Computed values

According to DFT (LDA), a (100) film of Pd2PtCo3O6 (about 13 Å thick (on the ordered crystal's own axes)) has a calculated energy gap of 0.00 eV.

According to PET-OMat-S (machine-learned potential), ordered FeGe0.5Si0.5 in P-6m2 has a ΔHf of -0.24 eV/atom.

According to DFT-PBE, Zr4CN3 in R-3m has an a-axis lattice constant of 3.275 angstrom and a c of 32.08 angstrom.

At the DFT (LDA) level, the (10-10) facet of AgPd2AuSn2 in P-3m1 (16.1 Å film) (remark: doubtful: it includes the strain energy of another functional's geometry) shows a surface energy σ of 1.26 J m⁻².

At the DFT-PBE level, the (10-10) facet of MgZn2-type KAu2 (15.0 Å film) shows a surface energy σ of 0.32 J m⁻².

At the DFT-PBE level, BaSrHf2O6 in P4/mmm shows a highest Γ-point phonon frequency of the simulation cell of 781.0 cm⁻¹.

According to LAK, a (101) film of GeO2 (about 7 Å thick, with Se for the outermost O) has an electron affinity (EA) of 4.33 eV.

According to DFT (r2SCAN), a neutral vacancy on the In sublattice (VIn) in ordered Al0.5In0.5N in R3m (28-atom cell) has a total spin moment per cell of 3 μB and a largest single-site spin moment (m_max) of 0.593 μB.

At the DFT-PBE level, the (010) facet of ordered W0.5Mo0.5 in Cmmm (9.0 Å film) shows a near-Fermi-level density of states (DOS, window half-width ≈ 0.2 eV) of 0.902 states/eV per atom.

At the revPBE level, a S substitutional on C (S_C) (next to 3 Ti and 3 V) in Ti3VC2N2 in R3m (25% S) shows a near-Fermi-level density of states (DOS, window half-width ≈ 0.4 eV) of 0.461 states/eV per atom.

According to DFT (LDA), the (010) facet of SnSi5 in Imm2 (11.9 Å film, hydrogen-capped) (remark: doubtful: it includes the strain energy of another functional's geometry) has an E_surf with the bulk solid and H2 molecules as reference states of 0.062 J m⁻².

According to DFT-PBEsol, the (100) facet of ordered Hf0.5Zr0.5O2 in I-4m2 (8.0 Å film) (remark: doubtful: it includes the strain energy of another functional's geometry) has a surface energy σ of 1.01 J m⁻².

According to DFT-PBEsol, a neutral vacancy on the O sublattice (VO) (next to 1 Si and 2 Sn) in ordered Sn0.75Si0.25O2 in Immm (36-atom cell) has an average outward displacement of the defect's nearest neighbors of -0.054 angstrom and a max. displacement of host atoms of 0.211 angstrom.

At the DFT-PBEsol level, a two-dimensional structure of Si3H (with Br for the outermost H) shows an ionization energy of 5.28 eV.

According to DFT (r2SCAN), AlB2-type yttrium diboride has an a-axis lattice constant of 3.299 angstrom and a c of 3.866 angstrom. Experiment gives it a = 3.304, c = 3.846 Å (AlB2 type).

At the PET-OMat-S (machine-learned potential) level, MgGeN2 (magnesium germanium nitride) in R3m shows a minimum optical phonon frequency ω_min at the Γ point (imaginary modes negative) of 145.6 cm⁻¹.

According to DFT-PBE, a two-dimensional structure of α-tin selenide in Pnma (3 layers) has an ionization energy of 4.36 eV. As measured, SnSe (orthorhombic (GeS-type, Pnma)) has an ionisation energy of 4.92 eV ((100) face, XPS secondary cut-off).

According to DFT-PBE, a neutral vacancy on the Sb sublattice (VSb) (site 2 of 4) in Ga2Al3Sb4As in Cm (30-atom cell) (remark: doubtful: the moment doesn't fit the electron count, so bands are partly filled on this k-mesh) has a total spin moment per cell of 0.557 μB and a largest single-site spin moment (m_max) of 0.036 μB.

According to DFT (LDA), the (11-20) facet of InAl2N2As in P3m1 (3.5 Å film) has an electron affinity (EA) of 3.88 eV.

At the DFT-PBEsol level, the (001) facet of rutile tin dioxide (6.4 Å film) shows a surface energy σ of 1.83 J m⁻².

At the DFT-PBEsol level, Au substituting for Pd (site 1 of 4) in BaPd2SbBi in Pmm2 (25% Au) shows a near-Fermi-level density of states (DOS, window half-width ≈ 0.4 eV) of 0.464 states/eV per atom.

According to HSEsol, a two-dimensional structure of CdNiCl4 in C2/m (1 layer) has a magnetization M of 0.33 μ_B/atom.

According to DFT-PBEsol, a two-dimensional structure of BiOCl (bismuth oxychloride) has an ionization energy of 7.31 eV.

According to DFT-PBE, the (11-20) facet of ordered Mg0.25Zn0.75O in P3m1 (8.2 Å film) has an ionization energy of 5.82 eV.